{"compound": "Cr2As", "space_group": "No. 129", "method": "r2SCAN", "remark": "doubtful", "cell volume per atom [Å3/atom]": 15.0, "experimental value": "volume 13.64 Å³/atom (diffraction)"}
{"compound": "Li2Si3GeAs6", "space_group": "P1", "method": "HSE06", "cell volume per atom [Å3/atom]": 21.8}
{"compound": "Zr2NbIn", "space_group": "P4/mmm", "method": "PBEsol", "cell volume per atom [Å3/atom]": 20.6}
{"compound": "AgNb5", "space_group": "No. 10", "method": "PBEsol", "cell volume per atom [Å3/atom]": 17.3}
{"compound": "TcLaNa2N4", "space_group": "No. 5", "method": "PET-OMat-S (machine-learned potential)", "cell volume per atom [Å3/atom]": 17.7}
{"compound": "PtRuTa2", "space_group": "No. 139", "method": "r2SCAN+D3(BJ)-ATM+SOC", "cell volume per atom [Å3/atom]": 15.8}
{"compound": "Ge2Sb2Se5", "space_group": "Cm", "method": "r2SCAN", "cell volume per atom [Å3/atom]": 26.7}
{"compound": "Ta8Ru", "space_group": "I4/mmm", "method": "r2SCAN+SOC", "cell volume per atom [Å3/atom]": 17.4}
{"compound": "Cd5SeS2Te2", "space_group": "No. 8", "method": "PBEsol", "cell volume per atom [Å3/atom]": 28.9}
{"compound": "W7Ni6", "space_group": "R-3m", "method": "PBEsol", "cell volume per atom [Å3/atom]": 13.0}
{"compound": "Co2Mn3", "space_group": "No. 15", "method": "MEAM (force field)", "cell volume per atom [Å3/atom]": 11.6}
{"compound": "MgBa2As2", "space_group": "No. 36", "method": "r2SCAN", "cell volume per atom [Å3/atom]": 32.8}